First-principles data

[GGA-PBEsol] Zn2MgSeTe2 (P3m1), uniaxial [0001] strain of +3.6%: theoretical lowest direct band-gap energy E_dir = 0.344 eV
[HSE06] potassium silver zirconium fluoride KAgZrF6 (P312), at 20 gigapascals: theoretical lowest direct band-gap energy E_dir = 4.537 eV
[HSEsol] B2CSe (I-42d): theoretical lowest direct band-gap energy E_dir = 1.496 eV
[HSE06] Be2SeTe (P-4m2): theoretical lowest direct band-gap energy E_dir = 2.650 eV
[HSE06] ZnMg2BeSeTe3 (Amm2): theoretical lowest direct band-gap energy E_dir = 2.205 eV, direction-averaged hole mass m_h (harmonic mean) = 0.377 m_e, arithmetic mean of the Voigt and Reuss shear moduli = 20.80 GPa, Young's modulus (Voigt–Reuss–Hill average) = 54.42 GPa, Poisson's ratio (Voigt–Reuss–Hill average) = 0.308, polycrystalline P-wave velocity = 4.145 km/s
[GGA-PBEsol] strontium vanadium oxide Sr2V2O7 (C2/m): theoretical lowest direct band-gap energy E_dir = 3.473 eV; vs observed: Sr2V2O7 (P-1): band gap = 2.97 eV (powder, UV-visible absorption edge)
[r²SCAN] gallium aluminum nitride GaAl2N3 (P63mc), under biaxial strain of +1% in the (0001) plane, other dimensions fixed: theoretical lowest direct band-gap energy E_dir = 3.644 eV; vs observed: GaAl2N3 (alloy, P63mc): band gap = 4.87 eV (film, optical transmittance and reflectance)
[DD-r2SCANH] bismuth niobium oxide BiNbO4 (C2), constrained to the BiVO4 lattice: theoretical lowest direct band-gap energy E_dir = 5.767 eV, median ħω of optical transitions = 9.486 eV; vs observed: BiNbO4 (P-1): optical gap = 3.36 eV (at an unstated temperature, by diffuse reflectance, on a polycrystal)